Computed values

We ran PET-OMat-S+D3(BJ) (machine-learned potential) on berlinite (aluminum phosphate) and found that its volume is 12.9 A^3/atom. Measurements on it find a volume of 12.86 Å³/atom (diffraction).
We ran r2SCAN+SOC on SnPb5Si2 (P3m1) and found that its volume is 34.8 A^3/atom.
When BaCa2Sb2 (Cmc21) is calculated with DFT (PBEsol), the volume is 35.1 A^3/atom.
We ran MACE-MPA-0 (machine-learned potential) on Y2ZrO5 (Pnma) (+3% uniaxial strain along [001]) and found that its volume is 15.0 A^3/atom.
When SnGe2Te3 (Cm) (-3% biaxial strain in the (100) plane) is calculated with PET-OMat-S (machine-learned potential), the volume is 28.8 A^3/atom.
We ran DFT (PBE) on In2Al3BN6 (Cm) and found that its volume is 11.4 A^3/atom.
We ran SevenNet-0 (machine-learned potential) on PtPdAu2 (P2/m) and found that its volume is 16.8 A^3/atom.
When Ag2AuBr3 (P-3m1) is calculated with PET-OMat-S (machine-learned potential), the volume is 24.7 A^3/atom.